First-principles data

Within revPBE+D3, B20 chromium monosilicide is found to have a lattice parameter a of 4.513 Å. In the lab, it shows a = 4.629 Å (B20 (FeSi type), X-ray diffraction).
Within vdW-DF3-opt2, epsilon-Cu3Sn [Cmcm] is found to have a V/N of 14 Å^3/atom. In experiments on Cu3Sn (Cmcm), the volume is 14.29 Å³/atom (293 K, diffraction).
Within DFT (PBEsol), C14 HfAl2 [P63/mmc] is found to have a V/N of 17 Å^3/atom.
wurtzite copper hydride was studied in HSE06 hybrid DFT, where its incompressibility equals 103 GPa. Experimentally, CuH (P63mc) has a bulk modulus of 72.5 GPa (298 K, DAC XRD compression).
Within DFT (PBE), Co2MnGe [Fm-3m] is found to have a magnetization M of 1.2 Bohr magnetons per atom. Experimentally, it has a saturation moment per atom of 1.272 μB (polycrystal, saturation magnetisation from M-H loops at 5 K).
mercuric chloride [Pnma, no. 62] was studied in r2SCAN+D4, where its heat of formation equals -0.8 eV/atom. Measurements on it find a formation enthalpy of -224.3 kJ/mol (298.15 K).
NaCl-type calcium telluride was studied in HSE06+D3, where its calculated band-gap energy equals 2.1 eV. In experiments on it, the optical gap is 4.1 eV.
Within DFT (PBE), L21 Cu2MnAl is found to have a V/N of 13 Å^3/atom. As measured, Cu2MnAl (Fm-3m) has a volume of 13.17 Å³/atom (diffraction).
B33 ZrNi [Cmcm, no. 63] was studied in BLYP, where its V/N equals 17 Å^3/atom. In experiments on it, the volume is 16.65 Å³/atom (diffraction).
Within DFT (PBE), Ba2Cu3O4Cl2 [I4/mmm] is found to have a magnetization M of 0.1 Bohr magnetons per atom.
Ta5Ge3 [I4/mcm, no. 140] was studied in r2SCAN+D3, where its heat of formation equals -0.5 eV/atom.
Within r2SCAN0, bismuth oxyiodate [Pca21, no. 29] (lattice parameters and atomic positions from r2SCAN+rVV10) is found to have a calculated band-gap energy of 4.5 eV. Experiment gives it an optical gap of 3.13 eV (orthorhombic, powder, 298 K, indirect, UV-vis diffuse reflectance).
K2CuIn3Se6 [C2/c, no. 15] was studied in r2SCAN+D4, where its heat of formation equals -0.9 eV/atom.
Within DFT-LDA, NaVSi2O6 [C2/c] is found to have a spin moment per V atom of 1.43 μ_B.
Within HSE06+D3, holmium orthoferrite [Pnma, no. 62] (remark: 4f moments left out) is found to have a spin moment per Fe atom of 3.96 μ_B. When it is measured, the ordered moment is 4.6 μB (for Fe, 43 K).
linnaeite (tricobalt tetrasulfide) was studied in PBE0, where its heat of formation equals -0.6 eV/atom. Experiment gives Co3S4 (Fd-3m) a formation enthalpy of -359.2 kJ/mol, or -0.5318 eV/atom (298 K).
dolomite calcium magnesium carbonate [R-3, no. 148] was studied in DFT (PBEsol), where its V/N equals 11 Å^3/atom. Experiment gives CaMg(CO3)2 (R-3) a volume of 10.67 Å³/atom (297 K, diffraction).
Within revPBE, full-Heusler Ru2HfSn is found to have a lattice parameter a of 6.476 Å.
Within HSE06 hybrid DFT, Ni3Sn-type lanthanum trialuminide is found to have a lattice parameter a of 6.623 Å and a unit-cell edge length c of 4.688 Å. In the lab, it shows a = 6.662, c = 4.609 Å (hexagonal, Mg3Cd type).
Within B3LYP, alpha-dibismuth trimolybdenum dodecaoxide is found to have a calculated direct gap Eg^dir of 4.44 eV. Measurements on Bi2Mo3O12 (P21/c) find a band gap of 2.88 eV.
Within vdW-DF-cx, Li2MoO3(TeO3) [P21/c, no. 14] is found to have a calculated band-gap energy of 2.9 eV.
Within optB86b-vdW, K3SmGa3B12S12I [P6322, no. 182] is found to have a heat of formation of -0.8 eV/atom.
Within optB86b-vdW, Ni2P [P-62m] is found to have a V/N of 11 Å^3/atom. Experimentally, Ni2P (P-62m) has a volume of 11.17 Å³/atom (diffraction).
Within DFT-LDA, rock-salt BaSe [Fm-3m] is found to have an incompressibility of 44 GPa. As measured, it has a bulk modulus of 36 GPa (rock-salt).
CuAl2O4 [Fd-3m] was studied in DFT (PBEsol), where its magnetization M equals 0.1 Bohr magnetons per atom.
Within B3LYP, BaNd2ZnO5 [I4/mcm, no. 140] is found to have a static dielectric constant of 30. As measured, it has a static permittivity of 22.6 (ceramic, microwave frequency).
Within r2SCAN meta-GGA, calcite-type vanadium borate [R-3c, no. 167] is found to have a V/N of 9 Å^3/atom. Measurements on it find a volume of 8.64 Å³/atom (diffraction).
tetragonal titanium beryllide was studied in DFT (PBEsol), where its lattice parameter a equals 7.291 Å and its unit-cell edge length c equals 4.136 Å. Experiment gives it a = 7.376, c = 4.2 Å (powder, 303 K, X-ray diffraction).
delta-niobium nitride was studied in PBE0, where its V/N equals 10 Å^3/atom. As measured, it has a volume of 10.52 Å³/atom (diffraction).
Within AFQMC, smithsonite (ZnCO3) [R-3c] (on the r2SCAN structure) is found to have an atomization energy per atom of 5.04 eV/atom.
Rh2FeSn [I4/mmm, no. 139] was studied in B3LYP, where its magnetization M equals 1.1 Bohr magnetons per atom. In the lab, Rh2FeSn (I4/mmm) shows a saturation moment per atom of 0.925 μB.
Within AM05, sillenite-type bismuth silicon oxide is found to have an incompressibility of 55 GPa. When Bi12SiO20 (I23) is measured, the bulk modulus is 63 GPa (powder, synchrotron X-ray diffraction under pressure).